Calculated properties

Formula & Symmetry & System & measured & Theory & Remark & Result \\
\hline
ordered In0.5Ga0.5Se & - & two-dimensional crystal, two layers, parallel, Se over Se & - & DFT-LDA & - & bilayer binding energy 0.071 J m⁻² \\
ordered Ba0.5Ca0.5Au3Ga & No. 99 & 1 + 1 superlattice & - & DFT-LDA & - & computed bandgap energy 0.00 eV \\
CdHgRu4P2 & C2/m & 2 + 2 superlattice & - & BEEF-vdW & - & electronic density of states near the Fermi level (within about 0.4 eV) 0.689 states/eV per atom \\
Li4Ag intermetallic & No. 87 & - & - & r2SCAN meta-GGA & - & electronic density of states near the Fermi level (within about 0.4 eV) 0.356 states/eV per atom \\
cobalt nickel aluminum silicide CoNiAlSi2 & No. 10 & 1 + 1 superlattice & - & DFT (PBEsol) & - & electronic density of states near the Fermi level (within about 0.4 eV) 0.247 states/eV per atom \\
europium hydride chloride & No. 129 & - & - & HSEsol & - & computed bandgap energy 1.65 eV \\
TiIrRh intermetallic & No. 13 & 2 + 2 superlattice & - & HSE06 hybrid DFT & - & electronic density of states near the Fermi level (within about 0.4 eV) 0.450 states/eV per atom \\
BaCaCuZn4Ge3 & No. 25 & 1 + 1 superlattice & - & MVS & - & electronic density of states near the Fermi level (within about 0.4 eV) 0.291 states/eV per atom \\
platinum palladium silicide PtPdSi & No. 129 & - & - & vdW-DF3-opt2 & - & electronic density of states near the Fermi level (within about 0.4 eV) 0.227 states/eV per atom \\
MgHf2C & R-3m & - & - & HSE06 hybrid DFT & - & enthalpy of formation -0.56 eV atom⁻¹ \\
Lu2H2ClI3 & No. 156 & - & - & MGGAC & - & hole eff. mass (directional harmonic avg.) 1.147 m0 \\
ordered InSe0.5S0.5 & No. 10 & 1 + 1 superlattice & - & r2SCAN meta-GGA & - & conduction-band effective mass 0.32 m0 \\
VSeS & No. 156 & 3 + 3 superlattice & - & HSE06+D3(BJ) & - & electronic density of states near the Fermi level (within about 0.4 eV) 0.177 states/eV per atom; spin polarization around the Fermi energy 63.10 %; largest on-site spin moment 1.454 μ_B \\
ordered SnS0.5Se1.25Te0.25 & No. 156 & - & - & r²SCAN+D3(BJ) & - & unit cell dimension a 3.812 Å; cell length c 24.95 Å; mass per unit volume 5.613 g/cm³; avg. NN distance rNN 2.694 Å; mean bond length at the Sn site for 6-fold coordination 2.710 Å \\
Ni3Bi intermetallic & No. 221 & - & - & DFT (PBEsol) & - & enthalpy of formation 0.14 eV atom⁻¹ \\
Ti3Sb & Cmcm & - & - & r2SCAN meta-GGA & - & enthalpy of formation -0.40 eV atom⁻¹ \\
rutile stannic oxide & No. 136 & - & band gap = 3.6 eV (300 K, optical) & HSE06 hybrid DFT & - & computed bandgap energy 2.90 eV \\
EuLiTeF & No. 129 & - & - & DFT (PBEsol) & - & unit cell dimension a 4.207 Å; cell length c 9.359 Å; mass per unit volume 6.126 g/cm³; avg. NN distance rNN 2.614 Å; mean bond length at the F site for 4-fold coordination 2.492 Å \\
TiAg3 intermetallic & No. 59 & - & - & DFT (PBEsol) & - & enthalpy of formation 0.02 eV atom⁻¹ \\
Po2Bi2S & - & sheet, two layers, parallel, Po over Bi & - & rev-vdW-DF2 & - & electron affinity 4.60 eV \\
FeCl2 & - & sheet, two layers, turned 180°, Cl over Cl & - & r2SCAN meta-GGA & - & electronic density of states near the Fermi level (within about 0.2 eV) 0.720 states/eV per atom; spin polarization around the Fermi energy -100 %; largest on-site spin moment 3.610 μ_B \\
scandium zirconium oxide Sc2ZrO & No. 194 & - & - & TM & doubtful: it includes the strain energy of another functional's geometry & enthalpy of formation -1.54 eV atom⁻¹ \\
Ti2PdIrSiGe & No. 4 & 2 + 2 superlattice & - & SevenNet-l3i5 (machine-learned potential) & - & mean atomic volume 15.3 A^3/atom \\
niobium iridium platinum silicide Nb2IrPtSi2 & No. 26 & 1 + 1 superlattice & - & TM & - & electronic density of states near the Fermi level (within about 0.4 eV) 0.478 states/eV per atom \\
ZrTaSiGe3 & Pmm2 & 1 + 1 superlattice & - & HISS & - & mean atomic volume 16.4 A^3/atom \\
ordered Mo0.5W0.5FePt2 & No. 123 & 1 + 1 superlattice & - & DFT-LDA & - & elastic modulus C13 199.4 GPa; elastic modulus C33 435.9 GPa; elastic modulus C44 170.2 GPa; largest on-site spin moment 2.790 μ_B; orbital contribution to the magnetic moment of the most magnetic element 0.066 μ_B; Poisson's ratio from the Hill-averaged bulk and shear moduli 0.276 \\
NiZn3 intermetallic & No. 139 & - & - & SCAN & - & electronic density of states near the Fermi level (within about 0.4 eV) 0.285 states/eV per atom \\
Ti2Pt intermetallic & No. 139 & - & - & PET-OMat-S (machine-learned potential) & - & mean atomic volume 16.0 A^3/atom \\
ordered IrSn0.5Ge0.5 & No. 164 & 4 + 4 superlattice & - & r2SCAN meta-GGA & - & mean atomic volume 17.9 A^3/atom \\
Ni3Cd intermetallic & No. 194 & - & - & r2SCAN meta-GGA & - & mean atomic volume 12.6 A^3/atom \\
Y6AsPTe4 & No. 10 & 1 + 1 superlattice & - & MS-PBEl & - & electronic density of states near the Fermi level (within about 0.4 eV) 0.473 states/eV per atom \\
ordered Ta3Al0.5Ga0.5 & No. 12 & 2 + 2 superlattice & - & PET-OMAD-S (machine-learned potential) & - & G_Hill 70.28 GPa; Young's modulus E in the Hill approximation 186.1 GPa; Poisson's ratio from the Hill-averaged bulk and shear moduli 0.324; longitudinal sound velocity vl (polycrystalline) 4.318 km/s; isotropic aggregate VS 2.204 km/s; elastic-constant Debye temperature TD 286.1 K \\